Calculated properties

hybrid DFT (HSE06) gives Au₂Cs₃P₂Rb [Pm] a calculated band gap of 1.38 eV.
DFT (LDA) predicts that BBaCdFO₃ [P6̄] has a formation energy of -2.89 eV/atom.
WC gives S₂SeSr₃ [P3̄m1] (remark: doubtful: it includes the strain energy of another functional's geometry) a formation energy of -2.17 eV/atom.
HSE06+D3 gives CH₄ [C2/c] a calculated band gap of 9.34 eV.
SOGGA11 gives Ga₅InP₅Sb [P3m1] a calculated band gap of 0.00 eV.
hybrid DFT (HSE06) gives GeS [P3m1] a calculated smallest direct gap of 1.792 eV. As measured, GeS (Pnma) has a smallest direct gap of 1.59 eV (single crystal, 295 K, photoreflectance).
hybrid DFT (HSE06) predicts that AgRhS₂ [P3m1] has a calculated band gap of 1.63 eV.
DFT (r2SCAN) gives GePd₅ [C2/m] a density of states within about 0.2 eV of the Fermi level of 0.555 states/eV per atom.